At the DFT (r2SCAN) level, Cs₃SnSb₃ in Cm shows a unit-cell edge length a of 19.12 Å, a cell length b of 4.423 Å, a length of lattice vector c of 7.590 Å, a mass density of 4.607 g/cm³, a mean distance to the closest neighbouring atom of 3.332 Å and a mean separation ⟨d⟩ between antimony and its 2 closest neighbors of 2.902 Å.
At the DFT (r2SCAN) level, S substituting for Se in stannite Cu2CdSnSe4 in I-42m (1 in 16) shows a unit-cell edge length a of 5.842 Å, a length of lattice vector c of 11.42 Å, a mean dopant-site bond length (CN = 4) of 2.408 Å and a change in average atomic volume of -0.921 %.
According to DFT (r2SCAN), In₄AlP₂Sb₃ in Imm2 has a unit-cell edge length a of 4.382 Å, a cell length b of 4.410 Å, a length of lattice vector c of 30.98 Å, a mass density of 5.066 g/cm³, a mean distance to the closest neighbouring atom of 2.662 Å and a mean separation ⟨d⟩ between aluminum and its 4 closest neighbors of 2.577 Å.
At the HSE06+D3 level, Y₂CI₂ in R3̄m shows a unit-cell edge length a of 3.841 Å, a length of lattice vector c of 31.91 Å, a mass density of 5.421 g/cm³, a mean distance to the closest neighbouring atom of 2.778 Å and a mean interlayer distance of 10.64 Å.
At the DFT (r2SCAN) level, Fe-site Zn (ZnFe) in SrLaFeSnO₆ in Pc (substituted fraction x = 1/4) (remark: not the ground state) shows a unit-cell edge length a of 5.645 Å, a cell length b of 5.675 Å, a length of lattice vector c of 9.753 Å, a mean dopant-site bond length (CN = 6) of 2.080 Å and a change in average atomic volume of -0.277 %.
At the DFT (r2SCAN) level, RuFeAl₂ in Fm3̄m shows a unit-cell edge length a of 5.871 Å.
According to DFT (r2SCAN), molybdenum diphosphide (MoP₂) in Cmc2₁ has a unit-cell edge length a of 3.162 Å, a cell length b of 11.20 Å and a length of lattice vector c of 5.001 Å. Experiment gives it a = 3.13, b = 11.12 Å (single crystal, single-crystal X-ray diffraction, on the paper's own axes).
At the DFT (r2SCAN) level, YHf5N6 in C2/m shows a unit-cell edge length a of 5.604 Å, a cell length b of 9.701 Å and a length of lattice vector c of 5.613 Å.
At the DFT (r2SCAN) level, ZnCrAlS₄ in Imma shows a unit-cell edge length a of 7.068 Å, a cell length b of 7.080 Å and a length of lattice vector c of 10.01 Å.
According to DFT (r2SCAN), RhPtAl₂ in Cmmm has a unit-cell edge length a of 5.746 Å, a cell length b of 6.580 Å and a length of lattice vector c of 2.923 Å.
According to DFT (r2SCAN), Re substituting for Ru in FeSi-type RuSi in P213 (1 in 16) has a unit-cell edge length a of 4.711 Å, a mean dopant-site bond length (CN = 13) of 2.703 Å and a change in average atomic volume of 0.336 %.
At the DFT (r2SCAN) level, Ru2Ni5Ge2Si2 in P3m1 shows a unit-cell edge length a of 3.944 Å and a length of lattice vector c of 10.10 Å.
At the r2SCAN+D3(BJ) level, ZrPt₂S₃Se₃ in P3m1 shows a unit-cell edge length a of 3.658 Å and a length of lattice vector c of 16.58 Å.
At the DFT (PBEsol) level, Mn-site Mo (MoMn) in Mn₂CoPtNi₂Al₂ in P4̄m2 (substituted fraction x = 1/8) shows a unit-cell edge length a of 3.837 Å, a length of lattice vector c of 6.688 Å, a mean dopant-site bond length (CN = 12) of 2.619 Å and a change in average atomic volume of 0.797 %.
According to r2SCAN+D3(BJ), Fe₂NiTe₂ in Ibam has a unit-cell edge length a of 6.094 Å, a cell length b of 14.04 Å, a length of lattice vector c of 4.709 Å, a mass density of 7.018 g/cm³, a mean distance to the closest neighbouring atom of 2.480 Å and a mean interlayer distance of 7.018 Å.
At the hybrid DFT (HSE06) level, Mg-site Be (BeMg) in magnesia (MgO) (substituted fraction x = 1/27) shows a unit-cell edge length a of 4.193 Å, a mean dopant-site bond length (CN = 6) of 2.109 Å and a change in average atomic volume of -0.461 %.